Simulation summary

Compound	Space group	Method	Remark	Result	measured
Zn2SSe	P-4m2	Stillinger-Weber (force field)	-	Hill shear modulus 35.23 GPa; E_VRH 92.76 GPa; energy relative to the Cm phase 1.41 meV per atom	-
SnSi2O6	C2, #5	AM05	-	Hill shear modulus 21.93 GPa; E_VRH 54.66 GPa	-
SbTaBr8	P2/m, #10	SevenNet-0+D3(BJ) (machine-learned potential)	-	Hill shear modulus 6.04 GPa; E_VRH 15.94 GPa; VRH Poisson's ratio 0.320	-
GeTiO3	Pm-3m, #221	MACE-MPA-0 (machine-learned potential)	-	Hill shear modulus 59.92 GPa; E_VRH 159.5 GPa; elastic stiffness c11 271.9 GPa; elastic stiffness c12 99.64 GPa; elastic stiffness c44 46.82 GPa; VRH Poisson's ratio 0.331	-
NbAs	I41md	PET-OMAD-S (machine-learned potential)	-	Hill shear modulus 75.13 GPa; E_VRH 194.0 GPa; elastic stiffness c11 242.4 GPa; elastic stiffness c12 147.4 GPa; elastic stiffness c13 109.9 GPa; elastic stiffness c33 195.8 GPa	-
MoRb4S4	P-43m, #215	PET-OMat-S (machine-learned potential)	-	Hill shear modulus 7.23 GPa; E_VRH 18.29 GPa; elastic stiffness c11 24.21 GPa; elastic stiffness c12 7.30 GPa; elastic stiffness c44 6.51 GPa; VRH Poisson's ratio 0.265	-
CoVLi2S4	C2/m, #12	SevenNet-0 (machine-learned potential)	-	Hill shear modulus 22.51 GPa; E_VRH 59.34 GPa	-
NbTaRb2S6	Fm-3m, #225	PET-MAD-S 1.6+D3(BJ) (machine-learned potential)	-	Hill shear modulus 47.91 GPa; E_VRH 120.5 GPa; elastic stiffness c11 170.2 GPa; elastic stiffness c12 39.50 GPa; elastic stiffness c44 38.84 GPa	-
3C-SiC	F-43m, #216	MEAM (force field)	-	Hill shear modulus 131.2 GPa; E_VRH 330.8 GPa; energy relative to the P63mc phase -5.94 meV per atom; VRH Poisson's ratio 0.261; empirically estimated Vickers hardness 19.81 GPa; longitudinal sound speed in the polycrystalline material 11.23 km/s	shear modulus = 186 GPa (β), Young's modulus = 400 GPa (β, ceramic), Poisson's ratio = 0.19 (β), Vickers hardness = 2500 kgf/mm², or 24.52 GPa (β, pressureless-sintered dense commercial ceramic), longitudinal speed of sound = 11.2 km/s (cubic)
Co9Fe2Mn	P4/mmm, #123	PET-OMat-S (machine-learned potential)	-	Hill shear modulus 79.61 GPa; E_VRH 196.1 GPa; elastic stiffness c11 174.2 GPa; elastic stiffness c12 93.15 GPa; elastic stiffness c13 94.75 GPa; elastic stiffness c33 182.2 GPa	-
ordered In0.5Ga0.5Sb	P3m1, #156	DFT (LDA)	doubtful	Hill shear modulus 19.79 GPa; E_VRH 52.42 GPa; elastic stiffness c11 79.52 GPa; elastic stiffness c12 37.99 GPa; elastic stiffness c13 31.62 GPa; elastic stiffness c33 85.51 GPa	-
PbCsF2I	Pmmm, #47	PET-MAD-S 1.6 (machine-learned potential)	-	Hill shear modulus 5.39 GPa; E_VRH 15.13 GPa; VRH Poisson's ratio 0.404; longitudinal sound speed in the polycrystalline material 2.497 km/s; shear sound speed (polycrystalline) 1.003 km/s; Debye temperature derived from elastic moduli 107.3 K	-
MgCdZn2O4	P-42m	SevenNet-0 (machine-learned potential)	-	Hill shear modulus 33.86 GPa; E_VRH 92.57 GPa; elastic stiffness c11 139.7 GPa; elastic stiffness c12 105.5 GPa; elastic stiffness c13 104.6 GPa; elastic stiffness c33 135.3 GPa	-
ScBiN2	C2/m, #12	PET-MAD-S 1.6+D3(BJ) (machine-learned potential)	-	Hill shear modulus 99.67 GPa; E_VRH 244.7 GPa	-
GaAlCdTe4	I-4, #82	SevenNet-l3i5 (machine-learned potential)	-	Hill shear modulus 13.99 GPa; E_VRH 35.20 GPa; elastic stiffness c11 33.51 GPa; elastic stiffness c12 14.62 GPa; elastic stiffness c13 21.10 GPa; elastic stiffness c33 41.85 GPa	-
Al3NPAs	P3m1, #156	PET-OMAD-S (machine-learned potential)	-	Hill shear modulus 36.09 GPa; E_VRH 95.60 GPa; elastic stiffness c11 127.6 GPa; elastic stiffness c12 66.44 GPa; elastic stiffness c13 58.46 GPa; elastic stiffness c33 208.4 GPa	-
Al3ZnCo12	P4/mmm, #123	PET-OMat-S (machine-learned potential)	-	Hill shear modulus 47.67 GPa; E_VRH 131.0 GPa; elastic stiffness c11 195.2 GPa; elastic stiffness c12 162.9 GPa; elastic stiffness c13 160.0 GPa; elastic stiffness c33 198.6 GPa	-
Hf2ZrGe2O10	R3m	PET-OMat-S (machine-learned potential)	-	Hill shear modulus 70.06 GPa; E_VRH 190.5 GPa; elastic stiffness c11 322.8 GPa; elastic stiffness c12 167.6 GPa; elastic stiffness c13 201.5 GPa; elastic stiffness c33 257.6 GPa	-
InGa2P2As	Imm2, #44	PET-OMat-S (machine-learned potential)	-	Hill shear modulus 37.72 GPa; E_VRH 94.50 GPa	-
AlGa4PAs4	R3m, #160	GFN1-xTB (tight binding)	-	Hill shear modulus 30.96 GPa; E_VRH 79.07 GPa; elastic stiffness c11 106.5 GPa; elastic stiffness c12 39.07 GPa; elastic stiffness c13 32.41 GPa; elastic stiffness c33 111.5 GPa	-
zinc-blende Sn0.5Ge0.5	-	DFT-PBEsol	-	Hill shear modulus 31.32 GPa; E_VRH 78.56 GPa; elastic stiffness c11 83.14 GPa; elastic stiffness c12 38.29 GPa; elastic stiffness c44 39.18 GPa	-
hexagonal diamond Si	P63/mmc	CHGNet 0.3.0 (machine-learned potential)	-	Hill shear modulus 46.85 GPa; E_VRH 118.6 GPa; elastic stiffness c11 144.4 GPa; elastic stiffness c12 58.73 GPa; elastic stiffness c13 47.59 GPa; elastic stiffness c33 162.8 GPa	Si (Fd-3m): shear modulus = 65 GPa, Young's modulus = 179 GPa (single crystal, 298 K, whisker)
zinc-blende GaSb	-	RPBE+D3	doubtful	Hill shear modulus 28.99 GPa; E_VRH 72.43 GPa; elastic stiffness c11 74.82 GPa; elastic stiffness c12 34.77 GPa; elastic stiffness c44 37.16 GPa; VRH Poisson's ratio 0.249	shear modulus = 34.2 GPa (isotropic average of measured elastic constants), Young's modulus = 88 GPa (zincblende, isotropic polycrystal average), C11 = 88.4 GPa (at 298 K, from ultrasonic wave velocities), C12 = 41.2 GPa (single crystal, 298 K, adiabatic), C44 = 43.2 GPa (zinc blende, 300 K), Poisson's ratio = 0.3 (sphalerite)
CdGeNAs	P3m1, #156	PET-OMat-S (machine-learned potential)	-	Hill shear modulus 29.84 GPa; E_VRH 77.77 GPa; elastic stiffness c11 120.6 GPa; elastic stiffness c12 49.39 GPa; elastic stiffness c13 28.37 GPa; elastic stiffness c33 138.7 GPa	-